Within r2SCAN+U, BaTi4O6 (Pmm2) is found to have a shear modulus of 98.4 GPa, a Young's modulus of 248 GPa, a Poisson ratio of 0.26, a density of 5.26 g/cm³, a hydrostatic bulk modulus of 174 GPa and a universal anisotropy index of 0.20.
V2CoIr2CuAl2 (P-4m2) was studied in DFT (r2SCAN), where its shear modulus equals 81.1 GPa, its Young's modulus equals 217 GPa, its Poisson ratio equals 0.34, its density equals 10.5 g/cm³, its hydrostatic bulk modulus equals 221 GPa and its universal anisotropy index equals 2.6.
Within DFT (r2SCAN), Pd9CuAu2 (P4/mmm) is found to have a shear modulus of 48.9 GPa, a Young's modulus of 134 GPa, a Poisson ratio of 0.37, a density of 13 g/cm³, a hydrostatic bulk modulus of 175 GPa and a universal anisotropy index of 1.3.
Within DFT (r2SCAN), Ti4AlN2 (Cmcm) is found to have a shear modulus of 120 GPa, a Young's modulus of 295 GPa, a Poisson ratio of 0.23, a density of 4.67 g/cm³, a hydrostatic bulk modulus of 185 GPa and a universal anisotropy index of 0.27.
Within DFT (r2SCAN), Y3Ni7Ga2 (R-3m) is found to have a shear modulus of 62.5 GPa, a Young's modulus of 162 GPa, a Poisson ratio of 0.30, a density of 7.61 g/cm³, a hydrostatic bulk modulus of 133 GPa and a universal anisotropy index of 0.21.
Within DFT (r2SCAN), Al2C (P-3m1) is found to have a shear modulus of 102 GPa, a Young's modulus of 244 GPa, a Poisson ratio of 0.20, a density of 2.98 g/cm³, a hydrostatic bulk modulus of 132 GPa and a universal anisotropy index of 1.2.
Within DFT (r2SCAN), manganese disulfide (Pnnm) is found to have a shear modulus of 36.0 GPa, a Young's modulus of 93.0 GPa, a Poisson ratio of 0.29, a density of 3.78 g/cm³, a hydrostatic bulk modulus of 75.0 GPa and a universal anisotropy index of 0.07. Experiment gives MnS2 (Pa-3) a density of 3.46 g/cm³. Experiment gives MnS2 (pyrite, Pa-3) a bulk modulus of 65.9 GPa (powder, 300 K, synchrotron XRD in diamond anvil cell).
Within DFT (r2SCAN), Ti3Rh2Au3 (P-62m) is found to have a shear modulus of 66.4 GPa, a Young's modulus of 177 GPa, a Poisson ratio of 0.33, a density of 12.1 g/cm³, a hydrostatic bulk modulus of 173 GPa and a universal anisotropy index of 0.10.